compound; symmetry; case; functional; remark; result; expt.
chalcopyrite zinc silicon arsenide; I-42d, tetragonal; Nb substitutional on Zn, 6.25% Nb; HSE06; -; "theoretical gap between the highest occupied and lowest unoccupied levels 0.654 eV; total spin magnetic moment of the cell 1 μ_B; max. atomic spin moment ms 0.656 μ_B"; -
cadmium gallium oxide (CdGa4O7); C2/c, monoclinic; Hg substitutional on Ga (site 2 of 2), 1 in 8; LDA; -; "total spin magnetic moment of the cell 0.999 μ_B; max. atomic spin moment ms 0.329 μ_B"; -
yttrium manganese germanide (YMnGe); P4/nmm, tetragonal; -; PBEsol; -; volume per atom 18.3 Å³/atom; YMnGe (Pnma): volume = 19.69 Å³/atom (diffraction)
francium thallium bromide (Fr4TlBr5); I4, tetragonal; -; PBEsol; -; heat of formation -1.62 eV/atom; -
Ni9Ga2As; P4/mmm; -; PBEsol+DMFT; -; "maximum long-time d-shell magnetic moment in the paramagnetic phase 0.161 μ_B; largest unscreened (instantaneous) d-shell local moment 1.015 μ_B"; -
intermetallic Mn5ZnGa4; P4/mmm, tetragonal; (110) slab, 7.6 Å film; r2SCAN; -; work function 4.32 eV; -
potassium samarium fluoride (KSmF4); Pnma, orthorhombic; (001) slab, 15.3 Å film; PBEsol; doubtful: the run may have ended in a false, metastable or unconverged electronic or spin state; surface energy 0.39 J/m²; -
intermetallic Nb5Ir4Zn; P4/mmm, tetragonal; Ta substitutional on Nb (site 2 of 3), 1 in 20; r2SCAN; -; "length of lattice vector a 2.861 angstrom; unit-cell parameter c 19.39 angstrom; average distance from the dopant site to its 12 nearest neighbors 2.820 angstrom; relative change in volume per atom 0.007 %"; -